[MACE-MPA-0 (machine-learned potential)] LaAgV2O6 (P4/mmm): bulk modulus = 183 GPa
[DFT (r2SCAN)] AgInTe2 (R-3m): bulk modulus = 56 GPa [experiment: AgInTe2 (chalcopyrite, I-42d): bulk modulus = 29.6 GPa]
[MACE-MPA-0 (machine-learned potential)] PbSrTi2O6 (Fm-3m): bulk modulus = 174 GPa
[MACE-MPA-0 (machine-learned potential)] Pb3HfTi2O9 (P-3m1): bulk modulus = 128 GPa
[PET-OMat-S (machine-learned potential)] CdGa2S4 (Fd-3m): bulk modulus = 70 GPa
[PET-OMat-S (machine-learned potential)] Hf2WMoO8 (Cmmm): bulk modulus = 208 GPa
[PET-OMat-S (machine-learned potential)] Hg2ZnSe3 (C2): bulk modulus = 14 GPa
[PW91] PdSi (P63/mmc): bulk modulus = 140 GPa
[MACE-MPA-0+D3(BJ) (machine-learned potential)] SnPtS2Se2 (P2/m): bulk modulus = 54 GPa
[DFT (LDA)] In4GaAlAs6 (P3m1): bulk modulus = 64 GPa
[MACE-MPA-0 (machine-learned potential)] KSrNb2O6 (P4/mmm): bulk modulus = 162 GPa
[PET-OMat-S (machine-learned potential)] ordered Sn0.25Ge0.375Si0.375 (Pm): bulk modulus = 58 GPa
[DFT-PBE] PbSb (Fm-3m): bulk modulus = 42 GPa
[PET-OMat-S (machine-learned potential)] LuNbC2 (R-3m): bulk modulus = 208 GPa
[DFT (LDA)] NiAs2 (C2/c): bulk modulus = 99 GPa
[SevenNet-l3i5 (machine-learned potential)] FePtNi2 (Pmm2): bulk modulus = 182 GPa
[r2SCAN+rVV10] Ti (Im-3m): bulk modulus = 102 GPa [experiment: bulk modulus = 89.6 GPa (β, adiabatic, just above the α-β transformation temperature)]
[MACE-MPA-0 (machine-learned potential)] VPt2Si3 (Pmc21): bulk modulus = 173 GPa
[r2SCAN+D4] Al3BP4 (P-43m): bulk modulus = 105 GPa
[MACE-MPA-0 (machine-learned potential)] MgZn2Se3 (P3m1): bulk modulus = 52 GPa
[MACE-MPA-0 (machine-learned potential)] SnSi5C6 (P3m1): bulk modulus = 196 GPa
[MACE-MPA-0 (machine-learned potential)] Ni3Ag3Sn2 (Pm): bulk modulus = 78 GPa
[PET-OMat-S (machine-learned potential)] AuZn (Pm-3m), in the unit cell of CuZn: bulk modulus = 337 GPa
[PET-MAD-S 1.6 (machine-learned potential)] ScN (P63mc), on the lattice of InN: bulk modulus = 98 GPa [experiment: ScN (Fm-3m): bulk modulus = 221 GPa (powder, synchrotron XRD in a diamond anvil cell to 53.9 GPa)]
[PET-OMat-S (machine-learned potential)] K3Co2Cl7 (I4/mmm): bulk modulus = 26 GPa
[PET-MAD-S 1.6 (machine-learned potential)] WMoO6 (P4/nmm): bulk modulus = 116 GPa
[PET-MAD-S 1.6 (machine-learned potential)] NaCu3S2 (C2/m): bulk modulus = 49 GPa
[Stillinger-Weber (force field)] Hg2Cd3S2Se3 (R3m): bulk modulus = 57 GPa
[DFT-PBEsol] ScInGa2O6 (R3): bulk modulus = 194 GPa
[PET-OMat-S (machine-learned potential)] In6AlSb2As5 (Cm): bulk modulus = 46 GPa
[SevenNet-0 (machine-learned potential)] TaNb5As2P4 (Imm2): bulk modulus = 175 GPa
[PET-MAD-S 1.6 (machine-learned potential)] face-centered cubic Ir: bulk modulus = 273 GPa [experiment: bulk modulus = 355 GPa]